{"compound": "aurous bromide (AuBr)", "system": "atomically thin sheet, in-plane uniaxial ε = +3%, ⊥ shortest lattice translation", "method": "HSEsol", "E_vac − E_VBM [eV]": 6.07}
{"compound": "CdZnS2", "space_group": "P3m1, trigonal", "system": "(0001) biaxial strain, ε = +2%", "method": "PBE+D3(BJ)", "theoretical E_gap [eV]": 1.42}
{"compound": "SrCuOS", "space_group": "Pmmm, orthorhombic", "method": "GGA-PBE", "heat of formation [eV/atom]": -1.19}
{"compound": "cubic zirconium oxide sulfide", "method": "GGA-PBE", "remark": "doubtful: the k-points may have missed a band edge, or a crossing of bands", "me* [m_0]": 0.91}
{"compound": "wurtzite ZnS", "space_group": "P63mc", "method": "GGA-PBEsol", "remark": "without LO-TO splitting", "highest Γ-point phonon frequency [cm-1]": 337, "measured": "ZnS (F-43m): highest zone-centre phonon 276.9 cm⁻¹ (inelastic neutron scattering at room temperature)"}
{"compound": "ZrTiCl8", "space_group": "P2, monoclinic", "method": "LDA", "theoretical E_gap [eV]": 2.33}
{"compound": "Cd3SnS4", "space_group": "R-3m, rhombohedral", "system": "in the Cd3GeS4 lattice", "method": "GGA-PBEsol", "electronic density of states near the Fermi level (within about 0.2 eV) [states/eV per atom]": 0.156}
{"compound": "CrN", "space_group": "I4/mmm", "method": "r²SCAN", "mean atomic volume [Å³/atom]": 8.9, "measured": "CrN (Fm-3m): volume 8.92 Å³/atom (diffraction)"}
{"compound": "Cd5S4Se", "space_group": "Cm, monoclinic", "method": "Stillinger-Weber (force field)", "Hill shear modulus [GPa]": 39.25, "E_Hill [GPa]": 96.52, "Poisson's ratio νH in the Hill approximation": 0.230, "aggregate compressional wave velocity VP [km/s]": 4.714, "transverse wave speed cT in a polycrystalline solid [km/s]": 2.793, "Debye temperature ΘD from the average sound velocity [K]": 313.4}
{"compound": "BaPr2FeS5", "space_group": "I4/mcm, tetragonal", "method": "GGA-PBE", "heat of formation [eV/atom]": -1.98}
{"compound": "NaLuAl4", "space_group": "Pm, monoclinic", "method": "PET-MAD-S 1.6 (machine-learned potential)", "remark": "doubtful: it relaxed to a cell whose proportions differ from the given one's by over 8%", "lowest zone-center optical phonon frequency (negative if imaginary) [cm-1]": 43.85}
{"compound": "SiGe", "space_group": "P-3m1, trigonal", "system": "(0001) biaxial strain, ε = +1.5%", "method": "GFN1-xTB (tight binding)", "lowest zone-center optical phonon frequency (negative if imaginary) [cm-1]": 42.20}